Computed values

crystal	space group	system	method	remark	result	experimental value
(10-11) Fe2Ni surface	P-3m1, no. 164	film 9.9 angstroms in thickness	GGA-PBEsol	-	net magnetic moment μ 1.98 μ_B/atom	-
HfPdSi	-	thin film exposing the (001) face, thickness ≈ 11 Å, Pb substituted for the outermost Si	r²SCAN	-	D(E) averaged from about 0.2 eV below to about 0.2 eV above EF 0.500 states/eV per atom	-
(001) CrB-type NiB surface	-	film 7.4 angstroms in thickness	r²SCAN	doubtful: it includes the strain energy of another functional's geometry	specific surface energy 2.68 J/m2	-
GaAl2N3	Cmc2_1, no. 36	-	PBE+D3(BJ)	doubtful: it includes the strain energy of another functional's geometry	formation energy from the elements -1.33 eV/atom	-
Li2TaPO6	R3, no. 146	neutral vacancy on the O sublattice (V_O) (next to 1 P), supercell of 40 atoms	HSE06@PBE	-	calculated largest energy gap near the Fermi level 3.939 eV; calculated occupied-unoccupied gap 3.939 eV	-
LiAlO2	P4_12_12, no. 92	-	SevenNet-l3i5 (machine-learned potential)	-	mean atomic volume 10.8 Å^3/atom	volume = 10.43 Å³/atom (345 K, diffraction)
Ge3Si3N8	Imm2, no. 44	Ga substituting for Ge (Ga_Ge) (6-fold site), 1/6 substitution	HSE	-	calculated largest energy gap near the Fermi level 2.501 eV; calculated occupied-unoccupied gap 0.000 eV; net μ_spin per cell 1 Bohr magnetons; highest spin magnetic moment among all atomic sites 0.128 Bohr magnetons	-
(11-20) InBP2 surface	R3m, no. 160	film 5.4 angstroms in thickness	LDA	-	ionization energy 4.49 eV	-
stishovite (SiO2)	P4_2/mnm, no. 136	(100)-oriented surface, film 10.5 angstroms in thickness	LDA	doubtful: it includes the strain energy of another functional's geometry	specific surface energy 1.65 J/m2	SiO2 (phase not stated): mean surface energy = 0.287 J/m²
In2GaAl2P5	R3m, no. 160	Zn substituting for In (Zn_In) (site 1 of 2), 1/8 substitution	r²SCAN	doubtful: the moment doesn't fit the electron count, so bands are partly filled on this k-mesh	net μ_spin per cell 0.555 Bohr magnetons; highest spin magnetic moment among all atomic sites 0.043 Bohr magnetons	-
Ga2InP2As	Cm, no. 8	neutral vacancy on the Ga sublattice (V_Ga), 30 atoms per supercell, pure elements as reference	GGA-PBEsol	-	E_form 3.82 eV	-
B-Ta2O5	-	-	r²SCAN	-	calculated electronic band gap 3.61 eV	Ta2O5 (phase not stated): band gap = 4.0 eV (approximate)
Be6TeSe5	Cm, no. 8	-	GGA-PBE	-	formation energy from the elements -0.71 eV/atom	-
Mg3Zn2O5	C2/m, no. 12	-	GGA-PBE	doubtful: it includes the strain energy of another functional's geometry	formation energy from the elements -2.06 eV/atom	-
(010) GeSiN2O surface	Cc, no. 9	film 5.6 angstroms in thickness	GGA-PBE	doubtful: it includes the strain energy of another functional's geometry	specific surface energy 1.75 J/m2	-
NiRu3Si8	Pm-3m, no. 221	-	SevenNet-0 (machine-learned potential)	-	highest phonon frequency at q = 0 for the cell used in the calculation 307.3 cm-1; excess enthalpy over a mechanical mixture of Fm-3m NiSi2 and Fm-3m RuSi2 -30.65 meV/atom	-
rock-salt NbC	Fm-3m, no. 225	N substituting for C (N_C), N doping level: 3.7%	GGA-PBEsol	-	lattice constant a 4.448 Å; average bond length at the dopant site (6 nearest neighbors) 2.266 Å; volumetric strain based on volume per atom -0.107 %	-
(100) Hf3SiO8 surface	Cmmm, no. 65	film 9.9 angstroms in thickness	GGA-PBEsol	-	ionization energy 6.42 eV	-
ZrTiSi2	Pmn2_1, no. 31	-	r²SCAN	doubtful: it includes the strain energy of another functional's geometry	formation energy from the elements -0.87 eV/atom	-
PdSeS	P21/c	(001) surface, 8.5 Å film	RPBE	-	vacuum work function 4.66 eV	-
Rh2O3(II)-type In2O3	-	neutral vacancy on the O sublattice (V_O) (site 1 of 2), O-rich environment, 40 atoms per supercell	r2SCAN+rVV10	-	E_form 4.38 eV	-
(11-20) δ1-MoN surface	-	film 4.3 angstroms in thickness	GGA-PBE	-	D(E) averaged from about 0.2 eV below to about 0.2 eV above EF 0.758 states/eV per atom	-
TaWS2Se2	P3m1, no. 156	Sb substituting for Se (Sb_Se) (site 1 of 4), 1/12 substitution	PBE+D3(BJ)	-	lattice constant a 3.258 Å; c lattice constant 25.19 Å; average bond length at the dopant site (3 nearest neighbors) 2.943 Å; volumetric strain based on volume per atom -0.046 %	-
(100) TaNbO5 surface	Pmn2_1, no. 31	film 5.8 angstroms in thickness	GGA-PBEsol	-	calculated electronic band gap 2.14 eV	-